DFT results

formula & symmetry & method & remark & result & experimental value \\
\hline
ordered Mg0.25Zn0.25Cd0.5S0.75Se0.25 & Cm & BEEF-vdW & - & hole conductivity effective mass (directional harmonic mean) 0.368 m₀; mixing enthalpy with respect to Cm MgCd3S3Se and Cm MgZn3S3Se -0.766 meV atom⁻¹ & - \\
ordered In0.2Al0.8P0.8Sb0.2 & R3m & DFT-PBEsol & without LO-TO splitting & ω_max(Γ) 452 cm^-1 & - \\
calcium cadmium oxide (CaCd7O8) & P3m1 & DFT-PBEsol & doubtful: the gap is so narrow that the bands may be inverted & electron effective mass 0.07 m₀ & - \\
silver indium selenide (AgInSe2) & R-3m & MACE-MPA-0 (machine-learned potential) & without LO-TO splitting & ω_max(Γ) 143 cm^-1 & AgInSe2 (I-42d): highest zone-centre phonon 219 cm⁻¹ (single crystal, polarised far-infrared reflectivity at room temperature) \\